| formula | space group | case | method | remark | result | measured |
|---|---|---|---|---|---|---|
| 4H-ZnS | P63mc | started as P63mc (form 2) | Stillinger-Weber (force field) | - | volume 20 Å³/atom | volume = 19.81 Å³/atom (4-layer polytype, diffraction) |
| NiSi2 | Fm-3m | -0.8% biaxial strain in the (110) plane | LDA | - | density of states within about 0.2 eV of the Fermi level 0.292 states/eV per atom; mean Fermi velocity 6.441 10⁵ m/s; energy relative to the unstrained cell 1.439 meV/atom | - |
| Bi₂SSeTe | - | free-standing 2D crystal, isotropic in-plane strain of -1.5% | HSE03 | doubtful | electron affinity 4.3 eV | - |
| kyanite (Al$_2$SiO$_5$) | - | - | r2SCAN | - | lattice constant a 5.568 Å; lattice constant b 7.123 Å; lattice constant c 7.850 Å; density 3.671 g/cm³; mean distance to the nearest neighbour 1.717 Å; shortest distance from Al to another atom 1.819 Å | a = 7.126, b = 7.852, c = 5.572 Å (single crystal, single-crystal X-ray diffraction, on the paper's own axes), density = 3.674 g/cm³ (kyanite, end-member composition) |
| triclinic Se$_5$S | P1, triclinic | uniaxial strain ε = +1% along [001] | HSE06@PBE | - | calculated band gap 1.7 eV | - |
| Cu4In3Sn | Pmm2 | +2.4% uniaxial strain along [001] | PBE | doubtful | energy relative to the unstrained cell 3.105 meV/atom | - |
| hexagonal Na3Sb | P63/mmc | -0.8% biaxial strain in the (0001) plane | PBE | - | volume 29 Å³/atom | unstrained Na3Sb (P63/mmc): volume = 29.48 Å³/atom (diffraction) |
| rhombohedral HfTa$_2$Nb$_2$Si$_5$ (hafnium tantalum niobium silicide) | R3m, rhombohedral | - | r2SCAN | - | formation energy -0.2 eV/atom | - |